First-principles data

rutile-type ZrO2 (P42/mnm), (001) surface, 6.5 Å film | DFT (r2SCAN) | E_vac − E_CBM 2.3 eV [measured: ZrO2 (phase not stated): electron affinity 2.4 eV]
AgYTe2 (P-421m), (100) surface plane, film 13.8 angstroms in thickness | DFT-PBEsol | E_vac − E_CBM 4.5 eV
tetragonal hafnium oxide, (100) surface plane, film 3.6 angstroms in thickness | DFT (LDA) | E_vac − E_CBM 2.6 eV [measured: HfO2 (phase not stated): electron affinity 2.7 eV]
Cd2SSe (Pmn21), (100) surface, 4.2 Å film | DFT-PBEsol | E_vac − E_CBM 3.8 eV
H4SnN2F2 (C2/m), sheet, 2 layers | DFT (LDA) | E_vac − E_CBM 2.8 eV
3C-silicon carbide (F-43m), (110) surface plane, 15.4 Å layer with hydrogen surface passivation | PBEsol+D3 | E_vac − E_CBM 3.5 eV
NiClBr (R3m), sheet, 2 layers | DFT (r2SCAN) (remark: doubtful) | E_vac − E_CBM 4.7 eV
ε-InSe (P-6m2), sheet, 1 layer | DFT (LDA) | E_vac − E_CBM 4.7 eV [measured: InSe (layered, R3m): electron affinity 4.45 eV (few layers)]
ordered Ga0.8Al0.2P (Imm2), (100) surface plane, film 7.8 angstroms in thickness | DFT (LDA) | E_vac − E_CBM 4.3 eV
bismuth chloride, free-standing 2D crystal | LAK | E_vac − E_CBM 4.3 eV
BiSbTe3 (R3m), free-standing 2D crystal, 1L | PBE+D3 | E_vac − E_CBM 4.3 eV
Sb2SSeTe (R3m), free-standing 2D crystal, 1L | PBE+D3(BJ) (remark: doubtful) | E_vac − E_CBM 4.9 eV
Y2CH2 (P-3m1), (11-20) surface plane, film 3.6 angstroms in thickness | DFT-PBE | E_vac − E_CBM 1.7 eV
ordered HgS0.5Te0.5 (R3m), (11-20) surface plane, film 6.6 angstroms in thickness | DFT (LDA) | E_vac − E_CBM 4.8 eV
HgZn3S4 (P3m1), (11-20) surface, 3.9 Å film | PBE+D3(BJ) | E_vac − E_CBM 3.6 eV
aluminum antimonide, (11-20)-oriented film, approx. thickness 11 Å, As instead of the outermost Sb | DFT-PBEsol | E_vac − E_CBM 4.0 eV
ordered In2S2.5Se0.5 (C2), (100) surface plane, film 9.7 angstroms in thickness | vdW-DF-cx | E_vac − E_CBM 5.1 eV
WTeO6 (R-3), (10-10) surface plane, film 4.4 angstroms in thickness | DFT-PBEsol | E_vac − E_CBM 7.6 eV
ordered Cd0.5Zn0.5Te (Cm), (010) surface plane, film 6.6 angstroms in thickness | HSE06@PBE (remark: doubtful: the k-points may have missed a band edge, or a crossing of bands) | E_vac − E_CBM 3.4 eV
rock-salt calcium sulfide (Fm-3m), (001) surface plane, film 8.5 angstroms in thickness | DFT (r2SCAN) | E_vac − E_CBM 2.1 eV
ordered BiSbSe0.5S0.5Te2, free-standing 2D crystal | HSEsol (remark: doubtful) | E_vac − E_CBM 4.1 eV
hexagonal lanthanum oxide, (0001) surface plane, film 18.1 angstroms in thickness | DFT (r2SCAN) | E_vac − E_CBM 1.3 eV [measured: La2O3 (P-3m1): electron affinity 1.9 eV]
ordered GeSe0.5Te0.5 (P21/m), free-standing 2D crystal, N = 2 layers | vdW-DF-cx (remark: doubtful: the cells may differ in a second way, such as a distortion that only some of them made, so their differences needn't come from the stated change) | E_vac − E_CBM 3.9 eV
ordered Hg0.8Zn0.2S (R3m), (11-20) surface plane, film 8.3 angstroms in thickness | DFT-PBEsol | E_vac − E_CBM 4.9 eV
ordered W0.5Mo0.5Se2 (Pmmn), free-standing 2D crystal, 1L | r²SCAN+rVV10 | E_vac − E_CBM 3.8 eV
diamond (carbon), (111) surface plane, 6.2 Å layer with hydrogen surface passivation | HSE03 | E_vac − E_CBM 0.8 eV
wurtzite magnesium telluride (P63mc), (10-10) surface plane, film 4.0 angstroms in thickness | DFT (r2SCAN) | E_vac − E_CBM 2.6 eV
ordered In0.5Ga0.5Se0.375S0.125Te0.5, free-standing 2D crystal | DFT (LDA) (remark: doubtful) | E_vac − E_CBM 4.2 eV
baddeleyite-type titanium dioxide (P21/c), (100) surface plane, film 9.4 angstroms in thickness | DFT-PBEsol | E_vac − E_CBM 5.3 eV [measured: TiO2 (rutile, P42/mnm): electron affinity 3.9 eV (approximate)]
In3GaP2As2 (Cm), (010) surface, 10.4 Å film | DFT-PBEsol | E_vac − E_CBM 4.2 eV
ordered ZnS0.5Se0.5 (P3m1), (11-20) surface plane, film 5.8 angstroms in thickness | DFT (LDA) | E_vac − E_CBM 3.8 eV
GaAl2As3 (P3m1), (11-20) surface plane, film 8.0 angstroms in thickness | DFT-PBEsol | E_vac − E_CBM 4.3 eV